crystal, symmetry, case, method, remark, result, experiment
Pb3Sr, "Pm-3m, No. 221", -, "r²SCAN, for the best-conducting or the mean polarisation", -, lowest plasmon energy for the most conductive or the average polarisation 11.82 eV, -
Cl2O6Zn7, "P-4m2, No. 115", -, r²SCAN+rVV10, or more, hole effective mass in the heaviest direction 50 mₑ, -
sodium tin tribromide, "Cm, No. 8", -, r²SCAN+rVV10, -, ρ_calc 3.91 g/cm^3; formation energy ΔEcp relative to the most competing phases 40 meV/atom; crystal binding energy relative to isolated atoms 2.99 eV per atom, -
AuLi6Zn, "Fm-3m, No. 225", -, DFT (r2SCAN), -, cell volume per atom 15.9 Å³/atom, -
WO3, R3, -, DFT (r2SCAN), -, ΔHf -2.30 eV per atom, "WO3 (P21/c): formation enthalpy = -201.45 kcal/mol, or -2.1839 eV/atom (298 K, yellow form)"
ZrCuSiAs-type AsLaOZn, -, -, hybrid DFT (HSE06), -, calculated lowest direct bandgap 1.29 eV, "band gap = 1.5 eV (tetragonal ZrCuSiAs-type, quoted from earlier work)"
CaPt2Si, "I4/mcm, No. 140", -, DFT (r2SCAN), -, ΔHf -0.74 eV per atom, -
gallium antimonate, "I41md, No. 109", -, "a calculation of effective masses (r²SCAN on HSE06's structure, without spin-orbit coupling)", -, mh* along the lightest direction 1.39 mₑ; hole effective mass in the heaviest direction 2.08 mₑ; energy separation between the highest and second-highest valence bands at the VBM k-point 0.63 eV; smallest vertical gap to the next band up among states near the conduction band edge 3.26 eV; minimum energy spacing between the highest and second-highest valence bands near the band edge 0.53 eV, -
B2NaPd6Tl, "P6/mmm, No. 191", -, DFT (r2SCAN), -, maximum phonon frequency ω_max at the Gamma point (no NAC) 590 1/cm; minimum optical vibrational frequency 50 1/cm; ν(Na) for oscillation in unison with its own images 199 1/cm, -
ZrTi3As2, I4/mmm, -, DFT (r2SCAN), -, bulk resistivity at room temperature 28.6 μΩ cm, -
GeLi2O4Sn, "Cm, No. 8", -, DFT-PBEsol, -, calculated band gap 2.73 eV, -
HPRuSr, "P4/nmm, No. 129", -, DFT (r2SCAN), -, ρ(300 K) for 8 nm × 8 nm wire from r2SCAN 40.3 μΩ cm, -
CsLuO2, I-42d, -, DFT (r2SCAN), -, ρ_calc 6.25 g/cm^3; formation energy ΔEcp relative to the most competing phases 19 meV/atom; crystal binding energy relative to isolated atoms 5.52 eV per atom, CsLuO2 (phase not stated): density = 7.8 g/cm³
rhombohedral AlF6K2Li, "R-3m, No. 166", -, DFT (r2SCAN), -, ion-clamped dielectric constant 2.00, -
Ag2BaGe2, "I4/mmm, No. 139", -, "phonons alone in PBEsol, at 300 K", -, electron MFP at 300 K 10.1 nm, -
TaIrGe, F-43m, -, DFT (r2SCAN), -, ΔHf -0.71 eV per atom, -
Ag2BrCl, "Amm2, No. 38", -, vdW-DF-cx, -, ΔHf -0.37 eV per atom, -
Ca3In4Pd4, "I-43m, No. 217", -, anisotropic Eliashberg theory in PBEsol, -, anisotropic Eliashberg Tc 0.0 K, -
BaCCsFO3, "P-6m2, No. 187", -, DFT (r2SCAN), -, net magnetic moment μ 0.00 Bohr magnetons per atom, -
SSiTh, "I4/mmm, No. 139", -, r²SCAN+rVV10, -, "total solar absorptance of a smooth, flat surface 53 %; plasmonic quality factor −ε1/ε2 at 1064 nm 0.00; reflectivity at 1064 nm 57 %; daylight transmittance at a film thickness of 10 nm 39 %; reflectance difference between polarizations at 1064 nm 27 points", -
sodium tetrafluoroaurate(III), "P4/mbm, No. 127", element: Na, "PBEsol, harmonic", -, "minimum PBEsol ω_opt at Γ (< 0 if imaginary) 41 1/cm; GGA-PBEsol frequency of the top Gamma-point phonon excluding the LO shift 586 1/cm; lowest cell-doubling zone-boundary phonon frequency from PBEsol (imaginary frequencies given as negative) 22 1/cm; largest imaginary phonon frequency from PBEsol (shown as negative, 0 if none) 0 1/cm; highest phonon frequency calculated with PBEsol 621 1/cm; mean vibrational frequency calculated with the PBEsol functional 244 1/cm", -
thallium indium sulfide, "R-3m, No. 166", -, DFT (r2SCAN), -, calculated band gap 0.98 eV, TlInS2 (C2/c): band gap = 2.2 eV (indirect)
SnSb2Te3I2, R-3m, -, "r²SCAN+rVV10 with independent particles and HSE06's gap, where absorption reaches 1 per μm", "by direct transitions alone, 0.15 eV above the indirect gap", photon energy at which the absorption coefficient reaches 1 μm⁻¹ 1.06 eV, -
Al2Au3GaOs2, "P4/mmm, No. 123", -, DFT-PBEsol, -, net magnetic moment μ 0.00 Bohr magnetons per atom, -
LiPdAl2, Fm-3m, -, DFT (r2SCAN), -, "ρph(300 K) along the best-conducting direction (r2SCAN) 5.79 μΩ cm; maximum-to-minimum directional resistivity ratio from the r²SCAN functional 1; electrical resistivity due to phonon scattering at 77 K, calculated with Ziman's formula and the r2SCAN functional 0.69 μΩ cm; phonon-limited temperature coefficient of resistivity α (r2SCAN, 300 K) 0.394 % per K; Drude mean free time of electrons at 300 K from the r2SCAN functional 16.0 fs; plasma energy ħω_p (r2SCAN) 7.27 eV", -
Sr2MgPt2, Immm, -, DFT (r2SCAN), -, calculated band gap 0.00 eV, -
titanium trisulphide, "P21/m, No. 11", -, r²SCAN+D4, -, ΔHf -1.16 eV per atom, -
NaPbS3Sb, "Cm, No. 8", -, hybrid DFT (HSE06), -, calculated band gap 1.22 eV, -
Cd3Pd2Y, "P6/mmm, No. 191", element: Y, "PET-MAD, harmonic, on a structure that the potential relaxed and DFT didn't", -, "lowest Γ-point optical phonon frequency from a machine-learned potential (negative if imaginary) -33 1/cm; MLIP highest zone-center phonon frequency without the non-analytical correction 237 1/cm; lowest phonon frequency at cell-doubling wavevectors from a machine-learning potential (negative if imaginary) -35 1/cm; MLIP minimum phonon frequency ω_min (negative if imaginary, otherwise 0) -35 1/cm; MLIP maximum phonon frequency 248 1/cm", -
potassium aluminum double tungstate, "P-3m1, No. 164", -, DFT (r2SCAN), -, cell volume per atom 15.7 Å³/atom, -
CaHgNa2, "P4mm, No. 99", -, r²SCAN+rVV10, -, ΔHf -0.28 eV per atom, -
Ca3Cd4, "I4/mmm, No. 139", -, DFT-PBEsol, -, electrical resistivity of a square nanowire 8 nm wide at 300 K 21.7 μΩ cm, -